DFT results

[DFT (r2SCAN)] Cs2AgBiBr6 (Fm-3m): average volume per atom = 36 A^3/atom
[PBE+D3] melilite-type Sr2MgSi2O7: heat of formation = -3.1 eV/atom [lab value: formation enthalpy = -921.74 kcal/mol, or -3.3309 eV/atom (298 K)]
[HSE06+D3] rhombohedral SbI3: heat of formation = -0.3 eV/atom [lab value: formation enthalpy = -100 kJ/mol (298 K)]
[DD-r²SCANH with spin-orbit coupling] stibnite Sb2S3, cell and ions relaxed in r2SCAN+rVV10: calculated direct gap E_g^dir = 1.90 eV [lab value: smallest direct gap = 1.72 eV (single crystal, direct, optical absorption)]
[revPBE] 211 MAX phase Ta2AlC: a = 3.103 angstrom, unit cell dimension c = 14.019 angstrom [lab value: a = 3.075, c = 13.83 Å]
[r²SCAN0] h-TbInO3: a = 6.277 angstrom, unit cell dimension c = 12.213 angstrom [lab value: a = 6.309, c = 12.307 Å (273 K, diffraction)]
[DFT (r2SCAN)] wurtzite ZnS (P63mc): bulk modulus B_0 = 78 GPa [lab value: bulk modulus = 76 GPa (single crystal)]
[PET-MAD, harmonic, on a structure that the potential relaxed and DFT didn't] parascandolaite (KMgF3) (remark: without LO-TO splitting): highest Γ-point phonon frequency = 484 cm-1 [lab value: highest zone-centre phonon = 456.7 cm⁻¹ (single crystal, infrared reflectivity at room temperature)]